At the r²SCAN+rVV10 level, Zr2SSeTe2 [R3m, No. 160] (remark: doubtful: it includes the strain energy of another functional's geometry) shows an enthalpy of formation of -1.2 eV per atom.

According to MACE-MPA-0 (machine-learned potential), Mo2RuAl [Immm] has an enthalpy of formation of -0.3 eV per atom.

According to r2SCAN meta-GGA, ScCu2Au2Sn [Imm2, No. 44] has an enthalpy of formation of -0.3 eV per atom.

At the GGA-PBEsol level, BeMg2O3 [Imm2, No. 44] shows an enthalpy of formation of -2.6 eV per atom.

At the SCAN level, SrRuP [P4/nmm] (remark: doubtful: it includes the strain energy of another functional's geometry) shows an enthalpy of formation of -0.9 eV per atom.

According to r2SCAN meta-GGA, CdSiF6 [R-3, No. 148] has an enthalpy of formation of -3.1 eV per atom.

At the r2SCAN meta-GGA level, Y3Ru2Ga [P4/mmm, No. 123] shows an enthalpy of formation of -0.5 eV per atom.

At the GGA-PBEsol level, KNaNb2O6 [R3m, No. 160] shows an enthalpy of formation of -2.6 eV per atom.

According to optB88-vdW, LaGaAl [Amm2, No. 38] (remark: doubtful: it includes the strain energy of another functional's geometry) has an enthalpy of formation of -0.6 eV per atom.

At the GGA-PBEsol level, Al4PAsSb2 [Pmm2, No. 25] shows an enthalpy of formation of -0.3 eV per atom.

According to PET-MAD-S 1.6+D3(BJ) (machine-learned potential), BAl2P2As [P3m1] has an enthalpy of formation of -0.3 eV per atom.

At the GGA-PBEsol level, Ni2CuAl [P4/mmm, No. 123] shows an enthalpy of formation of -0.4 eV per atom. In experiments on Ni2CuAl (alloy, Pm-3m), the formation enthalpy is -155.6 kJ/mol (high-temperature direct reaction calorimetry).

According to r2SCAN meta-GGA, Cs2TlInO4 [P2/m, No. 10] has an enthalpy of formation of -1.3 eV per atom.

At the vdW-DF3-opt2 level, WTiSe3Te [P3m1, No. 156] shows an enthalpy of formation of -0.6 eV per atom.

At the GGA-PBEsol level, Ba3AlO5 [I4/mcm, No. 140] shows an enthalpy of formation of -2.7 eV per atom.

At the optPBE-vdW level, BaHfSe3 [P-1, No. 2] shows an enthalpy of formation of -1.7 eV per atom.

According to HSE06 hybrid DFT, Mg2La3In [Cmmm, No. 65] (remark: doubtful: it includes the strain energy of another functional's geometry) has an enthalpy of formation of -0.3 eV per atom.

According to GGA-PBEsol, W2IrAg [Pmmm] has an enthalpy of formation of 0.2 eV per atom.

According to GGA-PBEsol, BeMg3Se4 [R3m, No. 160] has an enthalpy of formation of -1.0 eV per atom.

According to r2SCAN meta-GGA, K2MgCdAs2 [P-4m2, No. 115] has an enthalpy of formation of -0.7 eV per atom.

At the r2SCAN meta-GGA level, LiCaZnF6 [P312] shows an enthalpy of formation of -2.9 eV per atom.

At the r²SCAN+rVV10 level, Ba3Hf2TiO9 [P-3m1] shows an enthalpy of formation of -3.6 eV per atom.

According to r²SCAN+SOC, HfV5Sn2 [P-4m2, No. 115] (remark: doubtful: it includes the strain energy of another functional's geometry) has an enthalpy of formation of -0.1 eV per atom.

According to GGA-PBEsol, Mg2PdO4 [Cmmm] has an enthalpy of formation of -1.9 eV per atom.